Calculated properties

FeCo4Ga (#156); r2SCAN; atomic volume 11.4 Å³ per atom
TiV2O6 (#8); r2SCAN+U+rVV10; atomic volume 10.8 Å³ per atom
Mg7TeBr12 (R-3); r2SCAN+rVV10; atomic volume 26.9 Å³ per atom
Ca4Pd3Cu (#25); revTPSS; atomic volume 23.0 Å³ per atom
BiAsS3 (#19); r2SCAN+rVV10; atomic volume 24.3 Å³ per atom
Zn16O15N (#8); B3LYP; atomic volume 12.3 Å³ per atom
LiPdSn4 (#140); r2SCAN+rVV10; atomic volume 21.6 Å³ per atom
AgAl3P2Te2 (#115); r2SCAN+rVV10; atomic volume 24.9 Å³ per atom
Zr2GaN (#194); r2SCANh; atomic volume 16.0 Å³ per atom
Hg2GeO4 (#62); r2SCAN; atomic volume 17.0 Å³ per atom [observed: Hg2GeO4 (Fddd): volume 14.35 Å³/atom (diffraction)]
Gd3Au2In3 (#189); r2SCAN+rVV10; atomic volume 24.5 Å³ per atom
spinel cadmium indium selenide; r2SCAN; atomic volume 26.7 Å³ per atom
Zn8Ta7O24(AsO4) (#8); r2SCANh; atomic volume 13.2 Å³ per atom
Ca26MgF54 (#225); r2SCAN; atomic volume 13.2 Å³ per atom
KZn4P3 (R-3m); r2SCAN; atomic volume 19.9 Å³ per atom [observed: volume 20.19 Å³/atom (200 K, diffraction)]
Ta4N5 (#87); r2SCAN+rVV10; atomic volume 11.1 Å³ per atom
GdCo2Si2 (#139); r2SCAN; atomic volume 14.6 Å³ per atom
CePd2In6Sn (I4/mmm); r2SCAN+rVV10; atomic volume 23.1 Å³ per atom
gold(I) sulfide (#224); HSEsol; atomic volume 24.0 Å³ per atom [observed: volume 21.09 Å³/atom (diffraction)]
ThAlGe (#109); r2SCAN; atomic volume 22.5 Å³ per atom
Na2MnCr2O6 (C2/m); r2SCAN+U; atomic volume 10.9 Å³ per atom
BaZn2O3 (#71); r2SCAN+rVV10; atomic volume 13.2 Å³ per atom
ordered Bi2Te2.5Se0.5 (#12); r2SCAN+rVV10; atomic volume 35.0 Å³ per atom
Cd15CrSi16N32 (#1); r2SCAN; atomic volume 11.8 Å³ per atom